Simulation summary

Mo$_3$Se$_3$S [R-3] / a Pourbaix diagram (r2SCAN+rVV10, with tabulated energies of ions and oxides) / share of its atoms other than O and H that dissolve or leave as gas at pH 0 and 0 V: 14 % / volume of the solids with oxygen that it turns into at pH 0 and 0 V, over its own: 0.0 / driving force to decompose in water at pH 0 and 0 V: 0.29 eV per atom
TlMo$_3$S$_3$ [P6$_3$/m] / a Pourbaix diagram (r2SCAN+rVV10, with tabulated energies of ions and oxides) / share of its atoms other than O and H that dissolve or leave as gas at pH 0 and 0 V: 36 % / volume of the solids with oxygen that it turns into at pH 0 and 0 V, over its own: 0.0 / driving force to decompose in water at pH 0 and 0 V: 0.43 eV per atom
Mo$_3$Se$_4$ [P6$_3$/m] / a Pourbaix diagram (r2SCAN, with tabulated energies of ions and oxides) / share of its atoms other than O and H that dissolve or leave as gas at pH 0 and 0 V: 14 % / volume of the solids with oxygen that it turns into at pH 0 and 0 V, over its own: 0.0 / driving force to decompose in water at pH 0 and 0 V: 0.40 eV per atom
MoTeS [P2$_1$/m] / a Pourbaix diagram (r2SCAN+D4, with tabulated energies of ions and oxides) / share of its atoms other than O and H that dissolve or leave as gas at pH 0 and 0 V: 67 % / volume of the solids with oxygen that it turns into at pH 0 and 0 V, over its own: 0.0
TlMo3Te3 [P63/m] / a Pourbaix diagram (r2SCAN, with tabulated energies of ions and oxides) / share of its atoms other than O and H that dissolve or leave as gas at pH 0 and 0 V: 57 % / volume of the solids with oxygen that it turns into at pH 0 and 0 V, over its own: 0.0 / driving force to decompose in water at pH 0 and 0 V: 0.56 eV per atom